DFT results

Crystal	Space group	System	experiment	Functional	Remark	Result
ScAuCuGa	F-43m	(110) face, 8.9-Å-thick slab	-	EV93	-	vacuum work function 3.5 eV
Pb3SeTe2	Pmmn	(010) face, 6.4-Å-thick slab	-	rSCAN	doubtful: it includes the strain energy of another functional's geometry	surface energy per unit area 0.1 J/m²
Mg2SeTe	I-42d	(110) surface, 8.8 Å film	-	HSE06 hybrid DFT	-	average nearest-neighbor distance 2.581 Å; extent of the slab's atomic coordinates along the surface normal 7.056 Å; separation of the closest pair of atoms 2.492 Å
MgCd5S5Se	P3m1	iodine dopant on a selenium site (I_Se), substituted fraction x = 1/4	-	r2SCAN meta-GGA	-	lattice constant a 4.186 Å; lattice parameter c 20.53 Å; average distance from the impurity site to the 4 nearest atoms 2.985 Å; relative variation of the volume per atom 1.799 %
Nb10Ge7	P-31m	(10-10) face, 13.4-Å-thick slab	-	HSE12s	-	vacuum work function 4.7 eV
Mg6IrPd2	P-3m1	-	-	DFT (PBEsol)	-	formation energy per atom -0.4 eV per atom
dibarium trisilicate (Ba2Si3O8)	P21/c	(100) face, 12.4-Å-thick slab	-	SevenNet-0+D3(BJ) (machine-learned potential)	-	surface energy per unit area 0.8 J/m²
La3ScSn12	P4/mmm	neutral carbon interstitial (C_i), 32 atoms/cell	-	r2SCAN meta-GGA	-	density of states within about 0.4 eV of the Fermi energy 0.513 states/eV per atom
rocksaline MgMoN2	-	gold dopant on a magnesium site (Au_Mg), substituted fraction x = 1/8	-	r2SCAN meta-GGA	-	energy of substitution 7.3 eV
Hf5In3	P4/mmm	-	-	MACE-MPA-0 (machine-learned potential)	-	average volume per atom 22 Å3/atom
Mg4Pt2InAl	P-6m2	(11-20) surface, 9.0 Å film	-	r2SCAN meta-GGA	-	surface energy per unit area 1.1 J/m²
HfAuAl	P-6m2	(11-20) face, 4.4-Å-thick slab	-	r2SCAN meta-GGA	-	density of states within about 0.2 eV of the Fermi energy 0.903 states/eV per atom
TiGeN2O	Cc	(010) face, 9.0-Å-thick slab	-	HISS	-	conduction band minimum below the vacuum level 2.7 eV
CsZnInP2	C2/m	(010) surface, 8.3 Å film	-	r2SCAN meta-GGA	-	surface energy per unit area 0.5 J/m²
Ti5Rh4Pt	P4/mmm	(101) surface, 8.6 Å film	-	HSE06 hybrid DFT	-	vacuum work function 3.6 eV
O1-nickel dioxide	P-3m1	phosphorus dopant on an oxygen site (P_O), substituted fraction x = 1/18	-	rVV10	-	energy of substitution -1.3 eV
Sc4FeCo3	I4/mmm	(100) face, 4.3-Å-thick slab	-	PET-OMat-S (machine-learned potential)	-	surface energy per unit area 1.3 J/m²
AgHgPS4	Pc	-	band gap = 2.63 eV (optical band gap)	HSE06 hybrid DFT	-	calculated max. energy gap near EF 2.572 eV; calculated electronic gap between occupied and empty levels 2.572 eV
Ta2Ru3Pd3	Pmmm	-	-	r2SCAN meta-GGA	-	lattice constant a 3.892 Å; lattice parameter b 4.002 Å; lattice parameter c 7.585 Å
Zn11CdS2Se10	P1	dopants close together	-	PET-OMAD-S (machine-learned potential)	-	defect–defect interaction energy (negative if attractive) -0.032 eV
Hf6C5O	C2/m	-	-	DFT (PBEsol)	-	formation energy per atom -1.3 eV per atom
VMo7	R-3m	hafnium dopant on a vanadium site (Hf_V), substituted fraction x = 1/4	-	rev-vdW-DF2	-	density of states within about 0.4 eV of the Fermi energy 0.555 states/eV per atom
Pt2Cu	Pnma	(001) face, 4.1-Å-thick slab	-	HSE06 hybrid DFT	doubtful: it includes the strain energy of another functional's geometry	surface energy per unit area 1.8 J/m²
Bi8Se3	C2/m	sulfur dopant on a selenium site (S_Se) (6-fold site), substituted fraction x = 1/9	-	optPBE-vdW	-	calculated electronic gap between occupied and empty levels 0.000 eV
ZnN6	C2	bismuth dopant on a zinc site (Bi_Zn), substituted fraction x = 1/6	-	AM05	doubtful: it includes the strain energy of another functional's geometry	energy of substitution 2.3 eV
C15 YbNi2	-	neutral vacancy on the nickel sublattice (V_Ni), 24-atom cell, Yb-rich growth conditions	-	DFT (PBEsol)	doubtful	E_f 1.4 eV
Y4AgAl3	-	(110) film, about 10 Å thick, with Cd for the outermost Al	-	DFT (PBEsol)	-	density of states within about 0.2 eV of the Fermi energy 0.883 states/eV per atom
RuCoCuAl	F-43m	(110) face, 4.1-Å-thick slab	-	HISS	-	magnetic moment 0.9 μB per atom
SrCu2AsSb	P4/nmm	(100) face, 4.4-Å-thick slab	-	HSE06 hybrid DFT	doubtful: it includes the strain energy of another functional's geometry	surface energy per unit area 0.6 J/m²
TiCuB	Cmcm	-	-	r2SCAN meta-GGA	-	lattice constant a 3.253 Å; lattice parameter b 13.24 Å; lattice parameter c 3.007 Å
Ga6P5As	P31m	(10-10) face, 5.8-Å-thick slab	-	r2SCAN meta-GGA	-	ionization energy 5.8 eV
Y3Cu2	Cmmm	(110) face, 4.2-Å-thick slab	-	HSE06 hybrid DFT	-	calculated E_gap 0.0 eV